First-principles data

| Formula | Space group | Functional | Result | experiment |
|---|---|---|---|---|
| LiScSe₂ | P3m1, no. 156 | r2SCAN+rVV10 | ΔE_f -1.80 eV per atom | - |
| AgNbMoO₆ | P1, no. 1 | PBE0 | atomic volume 13.5 A^3/atom | - |
| MoBr2F2 | Cmmm | r2SCAN, from the optical spectrum | intraband plasma energy ħω_p 1.67 eV | - |
| Li₆ZnTe₄ | P6₃mc, no. 186 | r2SCAN+rVV10 | net spin moment 0.00 μ_B/atom | - |
| cadmium cyanamide (CdCN₂) | R3̄m, no. 166 | r2SCAN+rVV10 | min ω_opt(Γ) 203 cm^-1; wavenumber of the highest vibrational mode at the Brillouin zone center with TO–LO splitting 2222 cm^-1 | - |
| ZrNiH | Cmcm, no. 63 | DFT (r2SCAN) | atomic volume 11.5 A^3/atom | volume = 11.76 Å³/atom (diffraction) |
| Rb2PbGeBr6 | Pc | hybrid DFT (HSE06) | computed electronic band gap 2.86 eV | - |
| SbAsS₃ | Pna2₁, no. 33 | r2SCAN+D4 | net spin moment 0.00 μ_B/atom | - |
| calcium triphosphide (CaP₃) | P1̄, no. 2 | DFT (r2SCAN) | maximum phonon frequency ω_max at the Gamma point (no NAC) 462 cm^-1; lowest optical phonon frequency 88 cm^-1; vibrational frequency of calcium moving in phase with its own copies 171 cm^-1 | - |
| LuIr2BeB | I4mm | DFT (r2SCAN) | computed electronic band gap 0.00 eV | - |
| Sr6Si2C | I4/m | DFT (r2SCAN) | atomic volume 32.1 A^3/atom | - |
| BaGe2F | P4/nmm | r2SCAN+rVV10 | ΔE_f -1.78 eV per atom | - |
| AcOsN₂ | P4/mmm, no. 123 | DFT (r2SCAN) | crystallographic density D_x 12.08 g/cm3; formation energy with respect to competing phases -68 meV atom⁻¹; cohesion energy 6.12 eV per atom; DOS(E_F) 0.29 per eV per atom | - |
| KNb₃O₇ | Pmmm, no. 47 | DFT (r2SCAN) | net spin moment 0.00 μ_B/atom | - |
| TiGeTe₄ | Cmc2₁, no. 36 | r2SCAN+D4 | atomic volume 28.6 A^3/atom | - |
| Rb2SeBr2Cl4 | I4/mmm | hybrid DFT (HSE06) | computed electronic band gap 2.59 eV | - |